Computed values

r2SCAN gives Nb5Ga3C (No. 193) a V/N of 15.4 Å³/atom. MACE-MPA-0 (machine-learned potential) gives MnCo5Sb (No. 123) a V/N of 13.0 Å³/atom. PBEsol predicts that Ag8Cu (No. 12) has a V/N of 16.1 Å³/atom. PET-MAD-S 1.6 (machine-learned potential) gives Ba2WAlO6 (No. 225) a V/N of 12.4 Å³/atom. GAM predicts that Zr5Ni2Rh (P-4m2) has a V/N of 18.7 Å³/atom. PET-MAD-S 1.6+D3(BJ) (machine-learned potential) gives Hf3Pt2S7Se3 (No. 156) a V/N of 21.5 Å³/atom. HSE06 predicts that Ca4SiGeO8 (No. 65) has a V/N of 11.1 Å³/atom. PET-OMAD-S (machine-learned potential) gives In5N2Sb3 (Imm2) (-1.6% uniaxial strain along [010]) a V/N of 23.0 Å³/atom. PET-OMat-S (machine-learned potential) gives ScIr2In (No. 225) a V/N of 16.9 Å³/atom. MACE-MPA-0 (machine-learned potential) predicts that Nb2Os (No. 164) has a V/N of 16.7 Å³/atom. PBEsol gives Ca6Cr2O (No. 225) (remark: not the ground state) a V/N of 27.0 Å³/atom. PBEsol predicts that SrCaZnP2 (No. 36) (under biaxial strain of -3% in the (001) plane) has a V/N of 22.0 Å³/atom. r2SCAN gives V10Ru (No. 12) a V/N of 13.2 Å³/atom. SevenNet-l3i5 (machine-learned potential) gives CsMg2Hg2As3 (Pmmm) a V/N of 28.2 Å³/atom. PBEsol predicts that Na2I3Br (No. 12) has a V/N of 38.7 Å³/atom. PBEsol gives Cs2BaCdAs2 (No. 49) a V/N of 36.4 Å³/atom. HSE06 gives orthorhombic BeSiN2 (Pna21) (-1.5% biaxial strain in the (010) plane) a V/N of 8.1 Å³/atom. Experimentally, unstrained BeSiN2 (Pna21) has a volume of 8.36 Å³/atom (diffraction). HSE06 predicts that orthorhombic perovskite MgTiO3 has a V/N of 9.8 Å³/atom. When MgTiO3 (R-3) is measured, the volume is 10.25 Å³/atom (diffraction). r2SCAN predicts that CuNi2IO6 (No. 146) has a V/N of 10.7 Å³/atom. CHGNet 0.3.0 (machine-learned potential) gives SnC (No. 160) a V/N of 16.5 Å³/atom. PBEsol gives Pb3S2Te (No. 164) (33% unlike-species pairs, P-3m1 ordering) a V/N of 28.0 Å³/atom. vdW-DF-C09 gives 2H-WTe2 (uniaxial strain ∥ [11-20]: +1.5%) a V/N of 25.0 Å³/atom. PBEsol predicts that TaTiMn (Imma) has a V/N of 14.5 Å³/atom. r2SCAN gives PtPd3Ge2 (P-6m2) a V/N of 15.1 Å³/atom. r2SCAN predicts that YHfFe2CGe2 (No. 8) has a V/N of 14.8 Å³/atom. PBEsol gives MnP-type IrSi (Pnma) (+1% biaxial strain in the (001) plane) a V/N of 14.2 Å³/atom. In the lab, unstrained IrSi (Pnma) shows a volume of 13.99 Å³/atom (diffraction). PET-MAD-S 1.6 (machine-learned potential) predicts that Mo3Al2C (No. 213) (under biaxial strain of +3% in the (110) plane) has a V/N of 13.9 Å³/atom. vdW-DF3-opt1 gives Zr2CoPtSi2 (No. 12) a V/N of 15.4 Å³/atom. Stillinger-Weber (force field) predicts that Cd4HgTe2Se3 (No. 8) (under biaxial strain of +3% in the (100) plane) has a V/N of 31.3 Å³/atom. PBEsol gives Li2CdSiS3Te (No. 8) a V/N of 22.3 Å³/atom. MACE-MPA-0 (machine-learned potential) gives CrRh5 (No. 65) a V/N of 13.9 Å³/atom. vdW-DF-cx predicts that KNi2Se2 (No. 139) has a V/N of 19.4 Å³/atom. Experimentally, it has a volume of 20.49 Å³/atom (300 K, diffraction).